wurtzite beryllium sulfide (P6₃mc, No. 186)
functional: PET-OMAD-S (machine-learned potential)
compression modulus: 92 GPa
experimental value: BeS (F-43m): bulk modulus 105 GPa

Sr₂LaYAg₂Se₆ (Cm, No. 8), on the lattice of Sr2YLuAg2Se6
functional: HSE06
theoretical minimum direct band gap: 1.379 eV

Ca₂Au₂PAs (P3m1, No. 156), at 4 GPa
functional: r²SCAN
theoretical E_gap: 0.00 eV

CsKAg₂ZrS₄ (P2, No. 3)
functional: rSCAN
remark: doubtful: it includes the strain energy of another functional's geometry
energy of mixing ΔE_mix (reference states: K₂Ag₂ZrS₄ and Cs₂Ag₂ZrS₄, both in space group C222): 2.941 meV atom⁻¹

RbMgBiBr₆ (P312, No. 149), on the lattice of CsMgBiBr6
functional: LDA
lowest zone-center optical phonon frequency (negative if imaginary): 27.31 cm-1

PtVTe3S (P3m1)
functional: r2SCAN+D3(BJ)
E_f: -0.54 eV/atom

CdGeSe₂ (P4/mmm, No. 123)
functional: vdW-DF2
Debye temperature ΘD from the average sound velocity: 250.1 K

Ba₂SrCaC₄O₁₂ (Pm, No. 6)
functional: r²SCAN
E_f: -2.46 eV/atom